rev-vdW-DF2 run on trigonal SnIn3PSe3 [P3m1] finished: net magnetic moment μ = 0.00 μB per atom
r²SCAN run on orthorhombic Ti3CAs [Cmcm] finished: mass per unit volume = 5.59 g cm⁻³, energy above the lowest-energy combination of other phases = -44 meV atom⁻¹, atomization energy per atom = 5.94 eV/atom, density of states at the Fermi level = 0.46 per eV per atom
r²SCAN run on hexagonal CuBaGe [P63/mmc] finished: net magnetic moment μ = 0.00 μB per atom
r²SCAN run on trigonal Sn2CaN2 [P-3m1] finished: optical dielectric constant calculated with r2SCAN = 8.77
r²SCAN run on PdZr3S6 [R-3] finished: mass per unit volume = 4.55 g cm⁻³, atomization energy per atom = 5.48 eV/atom, density of states at the Fermi level = 0.125 per eV per atom
r²SCAN+rVV10 run on Li3PO2S2 [Pbca] finished: mass per unit volume = 2.25 g cm⁻³, energy above the lowest-energy combination of other phases = 14 meV atom⁻¹, atomization energy per atom = 4.37 eV/atom
r²SCAN run on hexagonal Ta2BP [P63/mmc] finished: net magnetic moment μ = 0.00 μB per atom
r²SCAN, of the electrons alone, at long wavelengths run on ZrS3 [P21/m] finished: optical birefringence = 0.565, real part of the refractive index = 2.641
r²SCAN, harmonic run on triclinic MoLi3O4 [P-1] finished: lowest zone-center optical phonon frequency from r2SCAN (imaginary modes shown as negative) = 157 cm⁻¹, highest q = 0 phonon frequency from the analytic part of the r2SCAN dynamical matrix = 802 cm⁻¹, softest cell-doubling zone-boundary phonon in r2SCAN (imaginary frequencies given as negative) = 74 cm⁻¹, wavenumber of the largest imaginary mode at the r²SCAN level (written as negative, 0 if absent) = 0 cm⁻¹, upper limit of the r2SCAN phonon spectrum = 849 cm⁻¹, r2SCAN phonon frequency averaged over all modes = 391 cm⁻¹
HSE06 run on trigonal TeO2 [P3221] finished: calculated energy band gap = 3.73 eV; vs experiment: TeO2 (amorphous): optical gap 3.37 eV
r²SCAN+rVV10 run on BaZnGe [P63/mmc] finished: net magnetic moment μ = 0.00 μB per atom
HSE06 run on rutile SnO2 [P42/mnm] finished: cell volume per atom = 12.0 Å³/atom; vs experiment: volume 11.91 Å³/atom (diffraction)
r²SCAN run on tetragonal Ag3Sr2Ge5 [P-4m2] finished: enthalpy of formation = -0.31 eV/atom
r²SCAN run on tetragonal AlGaRu [I4mm] finished: calculated energy band gap = 0.00 eV
r²SCAN run on hexagonal TaCaN2 [P63/mmc] finished: enthalpy of formation = -1.38 eV/atom; vs experiment: TaCaN2 (R-3m): formation enthalpy -643.7 kJ/mol (powder, high-temperature oxide melt drop solution calorimetry)
r²SCAN, from the optical spectrum run on cubic InAuNa2 [F-43m] finished: ωp,intra = 6.03 eV
r²SCAN+rVV10 run on cubic Cs3Sb [Fm-3m] finished: maximum eigenvalue of the hole effective-mass tensor = 0.96 m_e, energy separation between the highest and second-highest valence bands at the VBM k-point = 0.00 eV, smallest vertical gap to the next band up among states near the conduction band edge = 0.00 eV, minimum splitting between the top two valence bands near the VBM = 0.00 eV, energy separation between the CBM and the opposite-spin conduction band edge = 0.00 eV, abs(Ev↑ − Ev↓) = 0.00 eV
HSE06 run on orthorhombic Ga4As3SCl [Pmn21] finished: calculated energy band gap = 1.51 eV
r²SCAN, from the optical spectrum run on Nb2Sb3S4F [P-6m2] finished: ωp,intra = 5.63 eV
r²SCAN run on trigonal Ta2BCl2 [P-3m1] finished: cell volume per atom = 17.9 Å³/atom
r²SCAN, of the electrons alone, at long wavelengths run on RbGeICl2 [Cm] finished: optical birefringence = 0.917, real part of the refractive index = 2.254
r²SCAN+rVV10 run on rhombohedral ZrBr [R-3m] finished: average 400–700 nm optical absorption per particle volume for a small spherical nanoparticle in water = 9.5 μm² per μm³
HSE06 run on tetragonal BaNaOI [P4/nmm] finished: calculated energy band gap = 1.08 eV
r²SCAN run on gugiaite (BeCa2Si2O7) finished: electron density-of-states effective mass = 0.52 m_e, electron effective mass in the lightest direction = 0.50 m_e, effective electron mass mn* in the direction of largest mass = 0.58 m_e, energy separation to the next conduction band at the CBM = 1.42 eV, m*_DOS,h = 11.84 m_e, minimum eigenvalue of the hole effective-mass tensor = 2.98 m_e